Calculated properties

formula  space group  case  measured  method  result
Ga₃AlN₄  Pm  -  -  PBE+D3  directional harmonic mean hole mass ⟨1/mh*⟩⁻¹ 0.533 m₀
Sr₂ZrSnO₆  P4/m  +0.5% biaxial strain in the (110) plane  -  HSE06@PBE  calculated Eg (direct) 5.649 eV
MgGaSe₂I  P2/m  -  -  PBE  ΔHf -0.59 eV atom⁻¹
NiFe  R3̄m  -0.5% uniaxial strain along [0001]  unstrained NiFe (P4/mmm): volume = 11.49 Å³/atom (diffraction)  MACE-MPA-0 (machine-learned potential)  volume 11.4 Å³/atom
MgZnTe₂  P3m1  -  -  revPBE  volume 32.8 Å³/atom
TiAu₂  I4/mmm  -  -  PET-OMat-S (machine-learned potential)  ΔHf -0.47 eV atom⁻¹
Tm₂V₁₇B₂  C2/m  -  -  PBE  lattice parameter a 10.23 Å; length of lattice vector b 8.795 Å; lattice parameter c 6.988 Å; β (conventional cell) 99.40 deg
ScInGa₂O₆  R3  -  -  PBE  lattice parameter a 5.280 Å; lattice parameter c 14.01 Å; crystallographic density Dx 5.820 g cm⁻³; mean nearest-neighbour (NN) spacing 1.990 Å
FeTi₂S₂Se₂  C2/m  at 20 GPa  -  revPBE  calculated band gap 0.00 eV
NaTa₃O₈  Pmmn  -1.2% uniaxial strain along [010]  unstrained NaTa3O8 (Ibam): volume = 11.05 Å³/atom (diffraction)  PBEsol  volume 14.2 Å³/atom
YBiCr₂O₆  R3  on the lattice of BiSbCr2O6  -  PBE  net magnetic moment μ 0.60 μB/atom
gallium selenide  -  2D slab, +0.8% biaxial strain in its plane  -  PBE0@PBE  ionization potential (IP) 6.65 eV